We ran HISS on the (001) facet of CsTeSe3 (P2_1/c, No. 14) (thickness t = 19.6 Å) and found that its ionization energy is 4.43 eV.
When a neutral Zr vacancy in ZrTiCu2Si4 (P4mm) (32-atom cell) is calculated with r²SCAN, the density of states within about 0.4 eV of the Fermi level is 0.389 states/eV per atom.
When NiV6P (P3, No. 143) is calculated with SevenNet-l3i5 (machine-learned potential) (remark: doubtful: it includes the strain energy of another functional's geometry), the formation energy is -0.38 eV per atom.
When the (100) surface of Sc4RuCo (I422) (9.4 Å film) is calculated with N12 (remark: doubtful: it includes the strain energy of another functional's geometry), the surface energy is 1.40 J/m².
When the (010) facet of ZnInScSe3 (P2_1/m, No. 11) (thickness t = 3.9 Å) is calculated with TASK, the electron affinity is 2.97 eV.
When IrNi3Zr2 (R-3m, No. 166) is calculated with PET-OMat-S (machine-learned potential), the formation energy is -0.57 eV per atom.
When the (111) facet of InTi3 (Pm-3m, No. 221) (thickness t = 7.1 Å) is calculated with HSE03 (remark: doubtful: it includes the strain energy of another functional's geometry), the surface energy is 1.84 J/m².
We ran GGA-PBEsol on the (110) surface of Zr4NO (I41md) (8.0 Å film) and found that its mean distance to the nearest neighbour is 2.199 Å, its distance between the film's outermost nuclei is 6.924 Å and its shortest distance between two atoms is 2.113 Å.
When an iron-on-silicon substitution in chalcopyrite CdSiP2 (1 of 8 replaced) is calculated with HSE12, the calculated widest gap near the Fermi level is 1.563 eV and the calculated gap between filled and empty levels is 1.563 eV. Experimentally, undoped CdSiP2 (I-42d) has a band gap of 2.2 eV.
We ran GGA-PBEsol on the (100) facet of Zn2CdTe3 (Cmc2_1, No. 36) (thickness t = 13.1 Å) and found that its ionization energy is 5.33 eV.
When a silicon-on-iron substitution (next to 8 Fe) in D03 GaFe3 (16.7% Si substitution) is calculated with HSE (remark: doubtful: the cell isn't fully relaxed), the density of states within about 0.4 eV of the Fermi level is 0.256 states/eV per atom, the spin polarisation near the Fermi level is -13.46 %, the net spin moment of the cell is 13.42 μB and the largest spin moment on one atom is 2.978 μB.
When InHBr (C2/m, No. 12) is calculated with rev-vdW-DF2, the formation energy is -0.56 eV per atom.
When the (10-10) facet of SnIrLa (P-62m, No. 189) (thickness t = 19.3 Å) is calculated with GGA-PBEsol, the density of states within about 0.2 eV of the Fermi level is 0.700 states/eV per atom.
When the (001) facet of WLa2N4 (Fddd, No. 70) (thickness t = 6.6 Å) is calculated with HSE, the mean distance to the nearest neighbour is 2.006 Å, the distance between the film's outermost nuclei is 4.909 Å and the shortest distance between two atoms is 1.850 Å.
We ran PBEsol+D3(BJ) on Y substituting for U in U3As4 (I-43d) (1 in 12) and found that its density of states within about 0.4 eV of the Fermi level is 1.939 states/eV per atom, its spin polarisation near the Fermi level is 76.46 %, its net spin moment of the cell is 20.78 μB and its largest spin moment on one atom is 1.698 μB.
When an oxygen-on-nitrogen substitution (4-fold site) in NbBa5N4F2 (Amm2, No. 38) (1 of 16 replaced) is calculated with r²SCAN, the lattice constant a is 7.954 Å, the lattice constant b is 10.53 Å, the lattice constant c is 6.352 Å, the mean distance from the doped site to its nearest neighbour is 1.987 Å and the change in volume per atom is 1.516 %.